{"formula": "Na5Ir2HF12", "sg": "P1", "xc": "r2SCAN", "highest vibration at Γ, without the longitudinal shift [cm⁻¹]": 1652, "frequency of the strongest infrared line [cm⁻¹]": 1652, "share of the strongest infrared line in the strength of all [%]": 56, "strength of the strongest infrared line [km/mol per formula unit]": 4731, "strength per volume of all the infrared lines [km/mol per Å³]": 33.00}
{"formula": "strontium selenogallate (SrGa₂Se₄)", "sg": "P4/nbm", "xc": "r2SCAN", "highest vibration at Γ, without the longitudinal shift [cm⁻¹]": 291, "frequency of the strongest infrared line [cm⁻¹]": 217, "share of the strongest infrared line in the strength of all [%]": 45, "strength of the strongest infrared line [km/mol per formula unit]": 637, "strength per volume of all the infrared lines [km/mol per Å³]": 7.40}
{"formula": "SrRhSi₃", "sg": "I4mm", "xc": "r2SCAN", "highest vibration at Γ, without the longitudinal shift [cm⁻¹]": 339, "lowest optical vibration [cm⁻¹]": 143, "frequency of Sr in step with its own copies [cm⁻¹]": 139}
{"formula": "BiSb₃O₆", "sg": "R3̄m", "xc": "r²SCAN+rVV10", "highest vibration at Γ, without the longitudinal shift [cm⁻¹]": 702, "strongest Raman line between 120 and 400 cm⁻¹ [cm⁻¹]": 236, "scattering efficiency of the strongest Raman line between 120 and 400 cm⁻¹ [10⁻⁹ per cm and steradian]": 1338.0, "scattering efficiency of all the Raman lines between 120 and 400 cm⁻¹, longitudinal ones aside [10⁻⁹ per cm and steradian]": 1970.8, "share of the strongest Raman line between 120 and 400 cm⁻¹ in the spectrum's area [%]": 50}
{"formula": "ScRh₃", "sg": "Pm3̄m", "xc": "r2SCAN", "highest vibration at Γ, without the longitudinal shift [cm⁻¹]": 239, "lowest optical vibration [cm⁻¹]": 152, "frequency of Sc in step with its own copies [cm⁻¹]": 204}
{"formula": "Ta₂Ni₂H₃", "sg": "P4̄m2", "xc": "r2SCAN", "highest vibration at Γ, without the longitudinal shift [cm⁻¹]": 1303, "lowest optical vibration [cm⁻¹]": 87, "frequency of H in step with its own copies [cm⁻¹]": 1123}
{"formula": "BaIn₄", "sg": "I4/mmm", "xc": "r2SCAN", "highest vibration at Γ, without the longitudinal shift [cm⁻¹]": 162, "lowest optical vibration [cm⁻¹]": -2}
{"formula": "t-barium tetrafluorostannate", "xc": "r²SCAN+rVV10", "highest vibration at Γ, without the longitudinal shift [cm⁻¹]": 457, "strongest Raman line between 120 and 400 cm⁻¹ [cm⁻¹]": 147, "scattering efficiency of the strongest Raman line between 120 and 400 cm⁻¹ [10⁻⁹ per cm and steradian]": 60.0, "scattering efficiency of all the Raman lines between 120 and 400 cm⁻¹, longitudinal ones aside [10⁻⁹ per cm and steradian]": 95.1, "share of the strongest Raman line between 120 and 400 cm⁻¹ in the area of all above 50 cm⁻¹, longitudinal ones aside [%]": 20, "lab value": "highest zone-centre phonon = 467 cm⁻¹ (powder, Raman at ambient pressure)"}
{"formula": "Cs₂SrCdBr₆", "sg": "I4/m", "xc": "r²SCAN+rVV10", "highest vibration at Γ, without the longitudinal shift [cm⁻¹]": 175, "scattering efficiency of the strongest Raman line above 50 cm⁻¹ [10⁻⁹ per cm and steradian]": 21.0, "scattering efficiency of all the Raman lines above 50 cm⁻¹, longitudinal ones aside [10⁻⁹ per cm and steradian]": 64.4, "share of the strongest Raman line in the area of all above 50 cm⁻¹, longitudinal ones aside [%]": 33}
{"formula": "BaAcH₃", "sg": "P3m1", "xc": "r2SCAN", "highest vibration at Γ, without the longitudinal shift [cm⁻¹]": 958, "lowest optical vibration [cm⁻¹]": 56, "frequency of H in step with its own copies [cm⁻¹]": 758}
{"formula": "RbAlF4", "sg": "P4/mbm", "xc": "r2SCAN", "highest vibration at Γ, without the longitudinal shift [cm⁻¹]": 678, "frequency of the strongest infrared line [cm⁻¹]": 334, "share of the strongest infrared line in the strength of all [%]": 35, "strength of the strongest infrared line [km/mol per formula unit]": 600, "strength per volume of all the infrared lines [km/mol per Å³]": 20.74}
{"formula": "KAlBr4", "sg": "Pnna", "xc": "r2SCAN", "highest vibration at Γ, without the longitudinal shift [cm⁻¹]": 419, "strongest Raman line between 120 and 400 cm⁻¹ [cm⁻¹]": 207, "scattering efficiency of the strongest Raman line between 120 and 400 cm⁻¹ [10⁻⁹ per cm and steradian]": 114.7, "scattering efficiency of all the Raman lines between 120 and 400 cm⁻¹, longitudinal ones aside [10⁻⁹ per cm and steradian]": 135.9, "share of the strongest Raman line between 120 and 400 cm⁻¹ in the spectrum's area [%]": 47}
{"formula": "Sn₂OBr₂", "sg": "C2/m", "xc": "r²SCAN+rVV10", "highest vibration at Γ, without the longitudinal shift [cm⁻¹]": 612, "strongest Raman line between 120 and 400 cm⁻¹ [cm⁻¹]": 151, "scattering efficiency of the strongest Raman line between 120 and 400 cm⁻¹ [10⁻⁹ per cm and steradian]": 1204.8, "scattering efficiency of all the Raman lines between 120 and 400 cm⁻¹, longitudinal ones aside [10⁻⁹ per cm and steradian]": 1516.9, "share of the strongest Raman line between 120 and 400 cm⁻¹ in the spectrum's area [%]": 28}
{"formula": "K₂CoInH₆", "sg": "Fm3̄m", "xc": "r2SCAN", "highest vibration at Γ, without the longitudinal shift [cm⁻¹]": 1627, "frequency of the strongest infrared line [cm⁻¹]": 1164, "share of the strongest infrared line in the strength of all [%]": 89, "strength of the strongest infrared line [km/mol per formula unit]": 58380, "strength per volume of all the infrared lines [km/mol per Å³]": 520.49}
{"formula": "Li₂MoOsAl₄", "sg": "P4/mmm", "xc": "r2SCAN", "highest vibration at Γ, without the longitudinal shift [cm⁻¹]": 470, "lowest optical vibration [cm⁻¹]": 149, "root-mean-square frequency of the vibrations [cm⁻¹]": 301}
{"formula": "CsCaAs", "sg": "P4/nmm", "xc": "r²SCAN+rVV10", "highest vibration at Γ, without the longitudinal shift [cm⁻¹]": 224}
{"formula": "titanium oxysulfate (TiO(SO₄))", "sg": "P4/n", "xc": "r²SCAN+rVV10", "highest vibration at Γ, without the longitudinal shift [cm⁻¹]": 1190, "scattering efficiency of the strongest Raman line between 120 and 400 cm⁻¹ [10⁻⁹ per cm and steradian]": 158.3, "scattering efficiency of all the Raman lines between 120 and 400 cm⁻¹, longitudinal ones aside [10⁻⁹ per cm and steradian]": 351.5, "share of the strongest Raman line between 120 and 400 cm⁻¹ in the spectrum's area [%]": 6}
{"formula": "LiCaPdH₃", "sg": "P6₃/mmc", "xc": "r2SCAN", "highest vibration at Γ, without the longitudinal shift [cm⁻¹]": 1724, "frequency of the strongest infrared line [cm⁻¹]": 1525, "share of the strongest infrared line in the strength of all [%]": 38, "strength of the strongest infrared line [km/mol per formula unit]": 1598, "strength per volume of all the infrared lines [km/mol per Å³]": 60.08}
{"formula": "BaHf(AsO4)2", "sg": "C2/m", "xc": "r2SCAN", "highest vibration at Γ, without the longitudinal shift [cm⁻¹]": 960, "strongest Raman line between 700 and 1400 cm⁻¹ [cm⁻¹]": 893, "scattering efficiency of the strongest Raman line between 700 and 1400 cm⁻¹ [10⁻⁹ per cm and steradian]": 104.9, "scattering efficiency of all the Raman lines between 700 and 1400 cm⁻¹, longitudinal ones aside [10⁻⁹ per cm and steradian]": 221.6, "share of the strongest Raman line between 700 and 1400 cm⁻¹ in the spectrum's area [%]": 24}
{"formula": "NaTl₄", "sg": "Immm", "xc": "r2SCAN", "highest vibration at Γ, without the longitudinal shift [cm⁻¹]": 100, "lowest optical vibration [cm⁻¹]": -11}
{"formula": "CsK2PdH3", "sg": "P4/mmm", "xc": "r2SCAN", "highest vibration at Γ, without the longitudinal shift [cm⁻¹]": 1746, "frequency of the strongest infrared line [cm⁻¹]": 822, "share of the strongest infrared line in the strength of all [%]": 32, "strength of the strongest infrared line [km/mol per formula unit]": 1638, "strength per volume of all the infrared lines [km/mol per Å³]": 31.70}
{"formula": "Li₆Ba", "sg": "P4/mmm", "xc": "r2SCAN", "highest vibration at Γ, without the longitudinal shift [cm⁻¹]": 355, "lowest optical vibration [cm⁻¹]": 27, "frequency of Ba in step with its own copies [cm⁻¹]": 38}
{"formula": "rubidium hexafluorobromate(V) (RbBrF₆)", "sg": "R3̄", "xc": "r2SCAN", "highest vibration at Γ, without the longitudinal shift [cm⁻¹]": 560, "frequency of the strongest Raman line [cm⁻¹]": 428, "scattering efficiency of the strongest Raman line above 50 cm⁻¹ [10⁻⁹ per cm and steradian]": 185.1, "scattering efficiency of all the Raman lines above 50 cm⁻¹, longitudinal ones aside [10⁻⁹ per cm and steradian]": 457.8, "share of the strongest Raman line in the area of all above 50 cm⁻¹, longitudinal ones aside [%]": 40, "lab value": "highest zone-centre phonon = 564 cm⁻¹ (powder, Raman spectroscopy at room temperature)"}
{"formula": "aluminium iodide (AlI₃)", "sg": "P2₁/c", "xc": "r²SCAN+rVV10", "highest vibration at Γ, without the longitudinal shift [cm⁻¹]": 419, "strongest Raman line between 120 and 400 cm⁻¹ [cm⁻¹]": 131, "scattering efficiency of the strongest Raman line between 120 and 400 cm⁻¹ [10⁻⁹ per cm and steradian]": 681.4, "scattering efficiency of all the Raman lines between 120 and 400 cm⁻¹, longitudinal ones aside [10⁻⁹ per cm and steradian]": 757.0, "share of the strongest Raman line between 120 and 400 cm⁻¹ in the spectrum's area [%]": 36}
{"formula": "Na2C2", "sg": "I41/acd", "xc": "r2SCAN", "highest vibration at Γ, without the longitudinal shift [cm⁻¹]": 1905, "strongest Raman line between 120 and 400 cm⁻¹ [cm⁻¹]": 236, "scattering efficiency of the strongest Raman line between 120 and 400 cm⁻¹ [10⁻⁹ per cm and steradian]": 91.8, "scattering efficiency of all the Raman lines between 120 and 400 cm⁻¹, longitudinal ones aside [10⁻⁹ per cm and steradian]": 250.6, "share of the strongest Raman line between 120 and 400 cm⁻¹ in the spectrum's area [%]": 23, "lab value": "highest zone-centre phonon = 1845 cm⁻¹ (powder, Raman)"}
{"formula": "CaMg₂Br₆", "sg": "P3̄1m", "xc": "r²SCAN+rVV10", "highest vibration at Γ, without the longitudinal shift [cm⁻¹]": 277, "strongest Raman line between 120 and 400 cm⁻¹ [cm⁻¹]": 146, "scattering efficiency of the strongest Raman line between 120 and 400 cm⁻¹ [10⁻⁹ per cm and steradian]": 169.2, "scattering efficiency of all the Raman lines between 120 and 400 cm⁻¹, longitudinal ones aside [10⁻⁹ per cm and steradian]": 177.4, "share of the strongest Raman line between 120 and 400 cm⁻¹ in the spectrum's area [%]": 89}
{"formula": "Na₂RhH₅", "sg": "P4/mmm", "xc": "r2SCAN", "highest vibration at Γ, without the longitudinal shift [cm⁻¹]": 1913}
{"formula": "Zr₂CoH₅", "sg": "P4/ncc", "xc": "r2SCAN", "highest vibration at Γ, without the longitudinal shift [cm⁻¹]": 1427, "lowest optical vibration [cm⁻¹]": 97, "frequency of H in step with its own copies [cm⁻¹]": 1187}
{"formula": "Li₂HfP₂", "sg": "P3̄m1", "xc": "r2SCAN", "highest vibration at Γ, without the longitudinal shift [cm⁻¹]": 430, "lowest optical vibration [cm⁻¹]": 149, "root-mean-square frequency of the vibrations [cm⁻¹]": 293}
{"formula": "ScSnCl₄F", "sg": "C2", "xc": "r²SCAN+rVV10", "highest vibration at Γ, without the longitudinal shift [cm⁻¹]": 457, "strongest Raman line between 120 and 400 cm⁻¹ [cm⁻¹]": 286, "scattering efficiency of the strongest Raman line between 120 and 400 cm⁻¹ [10⁻⁹ per cm and steradian]": 140.0, "scattering efficiency of all the Raman lines between 120 and 400 cm⁻¹, longitudinal ones aside [10⁻⁹ per cm and steradian]": 382.4, "share of the strongest Raman line between 120 and 400 cm⁻¹ in the spectrum's area [%]": 18}
{"formula": "CaHg₂Ge₂", "sg": "I4/mmm", "xc": "r2SCAN", "highest vibration at Γ, without the longitudinal shift [cm⁻¹]": 254, "lowest optical vibration [cm⁻¹]": -25}
{"formula": "Li₆CuSi₂", "sg": "P3̄m1", "xc": "r2SCAN", "highest vibration at Γ, without the longitudinal shift [cm⁻¹]": 446, "lowest optical vibration [cm⁻¹]": -71}